Compound; Symmetry; Case; Method; Remark; Result; expt.
tetragonal LuAgSSe; I4₁md; -; r2SCAN; -; "lattice constant a 5.458 Å; lattice constant c 11.99 Å; density 7.326 g/cm³; mean distance to the nearest neighbour 2.700 Å"; -
Ga3PAs2; P3m1; -; B3LYP; -; theoretical band gap 1.64 eV; -
trigonal PtSSe; P3̄m1; P-3m1 order with 25% unlike pairs; r²SCAN+D3(BJ); doubtful: it includes the strain energy of another functional's geometry; energy relative to the P3m1 order with 25% unlike pairs 2.159 meV/atom; -
tetragonal ordered Cs₀.₅Rb₀.₅Cl; P4/mmm; +1% biaxial strain in the (001) plane; RPBE; doubtful; hole mass (harmonic mean over directions) 1.800 m_e; -
FePt3; P4/mmm; +0.75% biaxial strain in the (001) plane; PBEsol; -; volume 14.4 Å³ per atom; unstrained FePt3 (Pm-3m): volume 14.42 Å³/atom (diffraction)
LiAsNF; R3m; -; PBE+D3(BJ); -; static permittivity 9.7; -
MgSn3O4; P4mm; -; optB88-vdW; -; volume 18.5 Å³ per atom; -
rhombohedral MgSiO₃; R3c; +1.5% uniaxial strain along [0001]; PBEsol; -; volume 8.6 Å³ per atom; unstrained MgSiO3 (Pbca): volume 10.40 Å³/atom (diffraction)
hexagonal MoFeSn; P6₃/mmc; -1% biaxial strain in the (0001) plane; PBEsol; -; strain normal to the (0001) plane 0.737 %; -
monoclinic Ta₂NbN₃; Cm; -2.4% biaxial strain in the (001) plane; PBE; -; "energy relative to the unstrained cell 29.70 meV/atom; mean in-plane stress, positive in tension -18.74 GPa"; -
Y2SSe2; P-6m2; -; SCAN; -; energy of formation -1.99 eV per atom; -
trigonal VMnAlC; P3m1; P3m1 order with 17% unlike pairs; PBEsol; -; "density of states within about 0.4 eV of the Fermi level 0.660 states/eV per atom; spin polarisation near the Fermi level 1.12 %; largest spin moment on one atom 2.172 μB"; -
monoclinic Mn₂ZnS₃; C2/m; C2/m order; PBEsol; not the ground state; energy of formation -0.47 eV per atom; -
AgAlO2; R-3m; -; PBEsol; doubtful; hole mass (harmonic mean over directions) 1.265 m_e; -
Co2Cu; P-3m1; +3% biaxial strain in the (0001) plane; PBE; -; theoretical band gap 0.00 eV; -
orthorhombic TiWAl₂Ru₂; Imm2; on the lattice of TiWAl2Co2; RPBE; -; density of states within about 0.2 eV of the Fermi level 1.013 states/eV per atom; -